Computed values

Compound  Space group  Case  Theory  Remark  Result  experiment
Co3O4  Fd-3m, no. 227  (111) biaxial strain, ε = -2.25%  DFT (PBEsol)  not the ground state  lattice constant a 7.925 Å; density 6.435 g/cm³; mean distance to the nearest neighbour 1.880 Å; shortest distance from Co to its first shell of neighbours 1.878 Å; longest distance from Co to its first shell of neighbours 1.898 Å; strain normal to the (111) plane 2.315 %  unstrained Co3O4 (Fd-3m): a = 8.08 Å (powder X-ray diffraction); unstrained Co3O4 (spinel, Fd-3m): density 6.11 g/cm³ (X-ray density)
SrMg  Pm-3m, no. 221  -  r²SCAN+D3(BJ)  -  volume 36.2 Å³/atom  -
HfSi4C5  P3m1, no. 156  -  HSE06@PBE  -  calculated band gap 2.04 eV  -
ScCu2AlO4  P2/m, no. 10  -  DFT (PBE)  -  lowest optical phonon at the zone centre (negative if imaginary) 62.83 cm⁻¹; mean electronic relative permittivity 5.820  -
ScBa2BiO6  P4/mmm, no. 123  -  SevenNet-0 (machine-learned potential)  -  bulk modulus 109 GPa  -
WMoS4  -  sheet, +1.6% uniaxial strain along a shortest lattice vector  DFT (PBEsol)  without LO-TO splitting  top optical phonon 457 cm-1  -
TaNb2C3  R32, no. 155  under uniaxial strain of +3% in the [0001] direction  DFT (PBEsol)  -  density of states within about 0.2 eV of the Fermi level 0.812 states/eV per atom; energy relative to the unstrained cell 21.10 meV/atom; uniaxial stress, positive in tension 19.72 GPa  -
AgCu3Ni2Sn2  Amm2, no. 38  (010) in-plane biaxial strain of +3%, no out-of-plane cell relaxation  DFT (PBE)  -  density of states within about 0.2 eV of the Fermi level 0.494 states/eV per atom; energy relative to the unstrained cell 19.45 meV/atom; mean in-plane stress, positive in tension 6.696 GPa  -
Ca5Co2Cd  I4/mcm, no. 140  -  DFT (PBE)  -  volume 28.1 Å³/atom  -
α-Ga2O3  -  (0001) biaxial strain, ε = +1.2%  DFT (PBEsol)  -  volume 9.9 Å³/atom  unstrained Ga2O3 (C2/m): volume 10.44 Å³/atom (273 K, diffraction)
Si  -  2D sheet  DFT (PBEsol)  -  mean in-plane Young's modulus of the sheet 70.22 N/m  -
hcp Nb  P63/mmc  -  ADP (force field)  doubtful: it relaxed to a cell whose proportions differ from the given one's by over 8%; without LO-TO splitting  top optical phonon 235 cm-1  -